GaN: GaN with 3 N removed, in charge state +2, structure 9d70f3
functional: our DFT code (PBEsol)
energy from the start: -0.37 eV

LiBe4AlN4 [C2/m]
functional: r²SCAN
formation energy: -1.20 eV per atom

Na2HfF6 [P-1]
functional: r²SCAN
calculated band gap: 7.87 eV

(Ga, C)-codoped Si (N_Ga = 10^15 cm⁻³, N_C = 10^19.2 cm⁻³, T_growth = 850 °C)
functional: VASP (PBEsol with hybrid band edges)
remark: an upper limit
log10 of the compensating charge per cm³: 12

palladium (100) with two NiO layers and a top MgO layer under 2% compression
functional: VASP (PBE+U)
work function: 3.61 eV
ordering energy: 71.2 meV
work of separation: 0.773 J/m²

RhZn2 [Pnma]
functional: r²SCAN
net magnetic moment: 0.00 μB per atom

Cu6Hg2Zn3S9 [I-4m2]
functional: r²SCAN
density: 5.62 g/cm³
energy above competing phases: 39 meV/atom
cohesive energy: 3.20 eV/atom
states at Fermi level: 0.33 per eV per atom

ThAl2 [P6/mmm]
functional: r²SCAN
volume: 23.4 Å³ per atom
experiment: volume = 23.13 Å³/atom (diffraction)

calcite-type AlBO3
functional: r²SCAN
net magnetic moment: 0.00 μB per atom

K2AgYBr6 [P2_1/c]
functional: r2SCAN+rVV10
net magnetic moment: 0.00 μB per atom

LuAgTe2 [P-421m], interstitial H
functional: the study of a defect in HSE06 (on r2SCAN+rVV10's structures)
defect's donor level by HSE06, below the conduction-band bottom: 0.74 eV
defect's acceptor level by HSE06, above the valence-band top: 0.68 eV
defect's deepest level by HSE06, from the nearer band edge: 0.68 eV

Tl2Cd3Br8 [R-3m]
functional: r2SCAN+rVV10
formation energy: -0.99 eV per atom

Ba2PtAu [Fm-3m]
functional: r²SCAN
net magnetic moment: 0.00 μB per atom

Cs2Ru3Rh3P5 [I-4m2], (001) face, differently terminated
functional: r2SCAN+rVV10
surface energy: 0.83 J/m²

Li2Zn2(CO3)3 [R32]
functional: r²SCAN
net magnetic moment: 0.00 μB per atom

Si: the Si(001) surface with 1 Ge and 3 H added, structure 0dba20
functional: r²SCAN
energy from the start: -0.32 eV